First-principles data

Compound & Symmetry & System & Functional & Remark & Result & observed \\
\hline
PdTe$_{2}$ & No. 205 & palladium-site platinum, 1 in 8 & DFT-PBEsol & - & lattice parameter a 6.567 Å; average of the 6 shortest interatomic distances from the doping site 2.702 Å; ΔV/V (per-atom volumes) 0.104 % & - \\
ScTaInC & No. 187 & neutral oxygen at an interstitial site, 32-atom cell, from the pure elements & DFT-PBEsol & - & formation energy E$_{f}$ -3.7 eV & - \\
Pb3S2Se & Immm & neutral Se vacancy, 30-atom cell, from the pure elements & PW91 & doubtful: it includes the strain energy of another functional's geometry & formation energy E$_{f}$ 1.7 eV & - \\
2H-InAs & - & (11$\bar{2}$0) slab, 6.4 Å film & PBEsol+D3(BJ) & - & ionization energy 5.3 eV & InAs (F-43m): ionisation energy 5.3 eV (photoemission threshold) \\
Li$_{3}$AuS$_{2}$ & No. 72 & (010) slab, 16.9 Å film & DFT-PBEsol & - & ionization energy 4.1 eV & - \\
Bi-I & - & (11$\bar{2}$0) slab, 4.6 Å film & DFT-PBE & - & workfunction 4.0 eV & Bi (rhombohedral, R-3m): work function 4.34 eV \\
wurtzite SiC & - & - & r2SCAN+rVV10 & doubtful: it includes the strain energy of another functional's geometry & formation energy from the elements -0.4 eV/atom & SiC (cubic, beta, F-43m): formation enthalpy -65.3 kJ/mol (298.15 K) \\
WMoS$_{2}$Se$_{2}$ & No. 8 & - & DFT-PBEsol & - & calculated E$_{g}$^dir 1.401 eV & WMoS2Se2 (alloy, P63/mmc): optical gap 1.74 eV (nanostructure, UV-Vis absorbance) \\
Au3Cu3Sn5Bi & P3m1 & - & DFT-r2SCAN & - & lattice parameter a 4.297 Å; unit-cell parameter c 15.96 Å & - \\
Cu$_{2}$InGaSe$_{4}$ & No. 82 & copper-site magnesium (site 1 of 2), 1 in 8 & PBE+rVV10L & doubtful: it includes the strain energy of another functional's geometry & energy of substitution -0.9 eV & - \\
hcp Pd & - & (10$\bar{1}$0) slab, 4.7 Å film & MEAM (force field) & - & surface energy 1.2 J/m² & Pd (fcc, Fm-3m): mean surface energy 2.1 J/m² \\
Zr2Ti3N5 & C2/m & (001) surface, 19.5 Å film & DFT-PBE & doubtful: it includes the strain energy of another functional's geometry & surface energy 1.8 J/m² & - \\
Mg3ZnS3Se & Pmm2 & - & DFT-r2SCAN & - & formation energy from the elements -1.4 eV/atom & - \\
Au$_{3}$Cu & No. 221 & neutral gold vacancy defect, 32-atom cell & DFT-r2SCAN & - & D(E) averaged from about 0.4 eV below to about 0.4 eV above E$_{F}$ 0.262 states/eV per atom & - \\
IrCoSi$_{2}$ & No. 4 & (001) slab, 9.2 Å film & DFT-PBE & - & surface energy 1.5 J/m² & - \\
Hf$_{5}$CN$_{4}$ & No. 87 & (110) slab, 20.4 Å film & DFT-PBE & - & D(E) averaged from about 0.2 eV below to about 0.2 eV above E$_{F}$ 0.297 states/eV per atom & - \\